At the PBE level, GaSb (biaxially strained by -4.5% in the (111) plane) shows a V/N of 28.0 Å³/atom.

According to LAK, PbSiC$_{2}$ (R3m) has a V/N of 14.6 Å³/atom.

According to PBEsol, SnIn$_{5}$AgCu (P4mm) (P = 1.5 GPa) has a V/N of 21.6 Å³/atom.

Measurements on unstrained NbKO3 (P4mm) find a volume of 12.98 Å³/atom (diffraction). At the PBEsol level, rhombohedral NbKO$_{3}$ (biaxially strained by +1% in the (0001) plane) shows a V/N of 13.0 Å³/atom.

At the PBE level, Ga$_{2}$PAs (P3m1) shows a V/N of 22.4 Å³/atom.

Experiment gives Co (Fm-3m) a volume of 11.17 Å³/atom (diffraction). According to r²SCAN, Co (Fm$\bar{3}$m) has a V/N of 10.9 Å³/atom.

Experiment gives HgTe (F-43m) at ambient pressure a volume of 34.01 Å³/atom (diffraction). At the MACE-MPA-0 (machine-learned potential) level, cinnabar HgTe (P3121) (at 3 GPa) shows a V/N of 30.1 Å³/atom.

According to AM05, Mo$_{7}$Ti (P2/m) has a V/N of 15.4 Å³/atom.

In the lab, Si3N4 (P63/m) shows a volume of 10.39 Å³/atom (150 K, diffraction). According to PBE+D3(BJ), beta-Si$_{3}$N$_{4}$ (P6$_{3}$/m) has a V/N of 10.5 Å³/atom.

At the MACE-MPA-0 (machine-learned potential) level, RuHfPb$_{2}$O$_{6}$ (P4/mmm) shows a V/N of 13.7 Å³/atom.

According to optB88-vdW, ZrSi$_{5}$C$_{2}$Ge$_{4}$ (Pm) has a V/N of 17.6 Å³/atom.

At the PBE+U level, BiCr$_{3}$Na$_{2}$O$_{8}$ (R$\bar{3}$m) shows a V/N of 12.7 Å³/atom.

According to rigid-ion Morse (force field), GeSiO$_{4}$ (P321) has a V/N of 18.2 Å³/atom.

According to SevenNet-0 (machine-learned potential), Co$_{6}$NbTa (P4/mmm) (uniaxial [001] strain of +4.5%) has a V/N of 12.2 Å³/atom.

At the PW91 level, AuTlSe (P4/mmm) (P = 15 GPa) shows a V/N of 23.8 Å³/atom.

According to PET-OMat-S (machine-learned potential), Ag$_{2}$Co$_{3}$Eu (P6/mmm) has a V/N of 17.0 Å³/atom.

Measurements on SrSi6N8 (Imm2) find a volume of 11.64 Å³/atom (diffraction). At the PET-MAD-S 1.6 (machine-learned potential) level, SrSi$_{6}$N$_{8}$ (Imm2) shows a V/N of 11.7 Å³/atom.

According to PBEsol, HfZrN2 (Pmmn) has a V/N of 11.6 Å³/atom.

At the PBE+U level, BaGd2Ta2O9 (Aea2) shows a V/N of 14.5 Å³/atom.

According to GFN1-xTB (tight binding), Si$_{2}$CGe (P3m1) (biaxially strained by -3% in the (0001) plane) has a V/N of 15.9 Å³/atom.

At the r2SCAN+rVV10 level, AlB2N3 (Cm) (at 6 GPa) shows a V/N of 8.6 Å³/atom.

At the MACE-MPA-0 (machine-learned potential) level, Al$_{3}$GaS$_{4}$ (I$\bar{4}$2m) (P = 7.5 GPa) shows a V/N of 18.1 Å³/atom.

At the PBE level, Bi4PO4Cl (C2/m) shows a V/N of 19.5 Å³/atom.

At the PBEsol level, SnTiBa$_{2}$O$_{6}$ (P4/mmm) (uniaxial [001] strain of -1%) shows a V/N of 13.2 Å³/atom.